First-principles data

Q: What does HISS give for hexagonal MgNi2Te3 [P6322, hexagonal] (-1.6% isotropic strain within the (0001) plane)?
A: The mean atomic volume is 20.2 Å3/atom.

Task: estimate the PBEsol result for trigonal La3Y2LuO9 [P3m1, trigonal].
Answer: mean atomic volume 14.5 Å3/atom

Q: What does r2SCAN+SOC give for monoclinic Ta5Al [C2/m, monoclinic]?
A: The mean atomic volume is 17.7 Å3/atom.

Task: estimate the PET-OMat-S (machine-learned potential) result for monoclinic gold monosulfide (AuS) [P21/c, monoclinic].
Answer: mean atomic volume 21.5 Å3/atom

Task: estimate the r2SCAN+rVV10 result for 2H-MoSSe [P63mc].
Answer: mean atomic volume 19.1 Å3/atom

Task: estimate the r2SCAN result for CrRhPtPd [P4mm].
Answer: mean atomic volume 14.2 Å3/atom

Task: estimate the PET-MAD-S 1.6 (machine-learned potential) result for BaCdAg2Te2F2 [P4mm].
Answer: mean atomic volume 22.6 Å3/atom

Q: What does HISS give for Ti2CoPtSi2 [R3m]?
A: The mean atomic volume is 15.4 Å3/atom.

Q: What does MACE-MPA-0 (machine-learned potential) give for CuPt-ordered In2AsSb [R3m, rhombohedral] (6 GPa)?
A: The mean atomic volume is 29.6 Å3/atom.

Q: What does PBEsol give for orthorhombic Ti5Mo6Cu [Immm, orthorhombic]?
A: The mean atomic volume is 15.0 Å3/atom.

Q: What does PBEsol give for Ta2Au2C [R-3m]?
A: The mean atomic volume is 15.1 Å3/atom.

Task: estimate the r2SCAN result for monoclinic Ti2IrAl5 [C2/m, monoclinic].
Answer: mean atomic volume 15.3 Å3/atom

Q: What does r2SCAN give for CsCl-type CoSi [Pm-3m]?
A: The mean atomic volume is 10.5 Å3/atom.

Task: estimate the PBEsol result for rhombohedral Sr8AuN4 [R-3m, rhombohedral].
Answer: mean atomic volume 27.7 Å3/atom

Task: estimate the PBEsol result for WAlS4 [Cmmm].
Answer: mean atomic volume 18.6 Å3/atom

Task: estimate the PET-MAD-S 1.6 (machine-learned potential) result for LaCdPS [R-3m].
Answer: mean atomic volume 25.2 Å3/atom

Task: estimate the HSE06 result for trigonal SrPbH2O2ClBr [P3m1, trigonal] (uniaxial strain ε = +0.8% along [11-20]).
Answer: mean atomic volume 19.7 Å3/atom

Q: What does LDA give for hexagonal iron telluride (FeTe) [P63/mmc, hexagonal] (remark: doubtful)?
A: The mean atomic volume is 16.5 Å3/atom.
When it is measured, the volume is 17.67 Å³/atom (diffraction).

Task: estimate the r2SCAN+D3(BJ) result for trigonal HfZrS4 [P-3m1, trigonal].
Answer: mean atomic volume 22.5 Å3/atom

Task: estimate the PET-OMat-S (machine-learned potential) result for orthorhombic Fe2CoNi2Ir7 [Cmm2, orthorhombic].
Answer: mean atomic volume 13.2 Å3/atom

Q: What does HSE06 give for Ag4AlGa3Se8 [C2]?
A: The mean atomic volume is 25.0 Å3/atom.

Task: estimate the MACE-MPA-0 (machine-learned potential) result for rhombohedral Sc2InGaO6 [R3, rhombohedral] (R3 configuration, 67% heteroatomic pairs).
Answer: mean atomic volume 12.6 Å3/atom

Q: What does HSE06 give for monoclinic Au7Al3 [C2/m, monoclinic]?
A: The mean atomic volume is 17.0 Å3/atom.

Task: estimate the rVV10 result for trigonal TaPtSe2Te2 [P-3m1, trigonal].
Answer: mean atomic volume 25.3 Å3/atom

Task: estimate the PBEsol result for Lu2RhCuGe4 [Amm2] (-2% uniaxial strain along [010]).
Answer: mean atomic volume 17.6 Å3/atom

Task: estimate the LDA result for monoclinic LiSeAsS [Cm, monoclinic] (+1% isotropic strain within the (100) plane).
Answer: mean atomic volume 19.2 Å3/atom

Task: estimate the PBEsol result for tetragonal IrPdGe [P4/nmm, tetragonal] (+1% isotropic strain within the (100) plane).
Answer: mean atomic volume 15.5 Å3/atom

Q: What does r2SCAN give for orthorhombic Zr2WRu3Si3 [Amm2, orthorhombic] (+1.5% isotropic strain within the (001) plane)?
A: The mean atomic volume is 15.4 Å3/atom.

Q: What does PET-OMat-S (machine-learned potential) give for Ta3B4 [Immm] (-1.5% uniaxial strain along [001])?
A: The mean atomic volume is 10.3 Å3/atom.
In the lab, unstrained Ta3B4 (Immm) shows a volume of 10.30 Å³/atom (diffraction).

Task: estimate the r2SCAN result for trigonal Hg2Pb2SSe3 [P3m1, trigonal].
Answer: mean atomic volume 33.2 Å3/atom

Task: estimate the optB88-vdW result for trigonal TlNiAlF6 [P312, trigonal].
Answer: mean atomic volume 15.4 Å3/atom

Task: estimate the B3PW91 result for B4PAsSb2 [Amm2] (at 1 GPa).
Answer: mean atomic volume 15.1 Å3/atom